Calculated properties

[r2SCAN] silver antimonate (Pn-3): formation energy = -1.10 eV per atom
[r²SCAN+U] Fe2 La1 Na1 O12 Os2 Sr2 (P4/mmm): density = 7.07 g/cm³, energy above competing phases = 45 meV/atom
[r2SCAN] SrNb2O6 (P4/mmm): volume = 13.7 Å³ per atom; vs experiment: SrNb2O6 (P21/c): volume = 13.18 Å³/atom (diffraction)
[PBEsol] Li3CrTi4N8 (C2/m): volume = 8.9 Å³ per atom
[the RPA on the volume (on r²SCAN's orbitals)] Co1 Na2 Ni1 O4 (P2/m): volume by the RPA = 9.58 Å³ per atom
[r²SCAN+U] Ba4 Ni5 O20 Si4 (C2/m): largest atomic moment = 1.61 μB, magnetisation = 0.00 T, lead of parallel spins over the best other order = -5.1 meV per magnetic atom
[r²SCAN+rVV10] Ge1 Ir1 Mn1 (P-62m): density = 11.90 g/cm³, energy above competing phases = 9 meV/atom, cohesive energy = 5.46 eV/atom, states at Fermi level = 0.25 per eV per atom
[r2SCAN] C2 Ca1 Fe1 (Amm2): calculated band gap = 0.29 eV
[r²SCAN+rVV10] cuprous telluride (R-3m): volume = 19.7 Å³ per atom
[r²SCAN+U] Mn1 O6 Os2 (P4₂/mnm): largest atomic moment = 3.90 μB, magnetisation = 0.00 T, size of the spin polarisation at Fermi level = 0.00 %, lead of parallel spins over the best other order = -13 meV per magnetic atom
[r2SCAN] N2 Ti1 V1 (Pmmn): formation energy = -1.62 eV per atom
[r2SCAN] Co1 Si2 Y4 (I4/mmm): formation energy = -0.31 eV per atom